## FeCo2Ga (Fm-3m), -1.5% uniaxial strain along [111]
DFT-PBEsol results
volume: 11.1 Å³/atom
lab value: unstrained FeCo2Ga (Fm-3m): volume 11.80 Å³/atom (diffraction)

## tetragonal K₂MgGeO₄ (I4̄, no. 82)
BLYP+U results
volume: 16.7 Å³/atom

## rhombohedral SrMg₂TeO₆ (R3̄, no. 148), at a pressure of 10 GPa
PET-OMat-S+D3(BJ) (machine-learned potential) results
volume: 12.0 Å³/atom

## rhombohedral In₃AlAs₃Sb (R3m, no. 160)
AM05 results
volume: 28.8 Å³/atom

## cubic ZrZnCuIn (F4̄3m, no. 216)
DFT-HSE06 results
volume: 17.3 Å³/atom

## SnPb4Se2Te3 (R3m)
PET-OMAD-S (machine-learned potential) results
volume: 30.9 Å³/atom

## rhombohedral Be₂Zn₃S₂Se₃ (R3m, no. 160)
DFT-r2SCAN results
volume: 19.3 Å³/atom

## L12 TaRh₃, [001] axis strained uniaxially by +1.2%
r²SCAN+rVV10 results
volume: 14.5 Å³/atom
lab value: unstrained TaRh3 (Pm-3m): volume 14.38 Å³/atom (diffraction)

## tetragonal GaAl₄P₂As₃ (I4̄m2, no. 119), [110] axis strained uniaxially by +1.5%
DFT (LDA) results
volume: 21.4 Å³/atom

## SnCdSeTe (P4mm)
DFT-PBEsol results
volume: 26.9 Å³/atom

## cubic Mg₆GeO₈ (Fm3̄m, no. 225), (001) in-plane biaxial strain of -3%
DFT-r2SCAN results
volume: 9.4 Å³/atom

## tetragonal Cs₂BiOF₅ (I4mm, no. 107)
DFT-r2SCAN results
volume: 22.6 Å³/atom

## monoclinic ordered MoS₁.₇₅Se₀.₂₅ (Cm, no. 8)
HSE06+D3(BJ) results
volume: 16.9 Å³/atom

## beta-mercury sulfide (F4̄3m, no. 216), [001] axis strained uniaxially by +0.5%
SCAN results
volume: 25.8 Å³/atom
lab value: unstrained HgS (F-43m): volume 25.05 Å³/atom (diffraction)

## monoclinic CaZn₂GaAl (C2, no. 5)
DFT-PBEsol results
volume: 18.5 Å³/atom

## monoclinic VIr₂Ni₂ (C2/m, no. 12)
optB88-vdW results
volume: 12.8 Å³/atom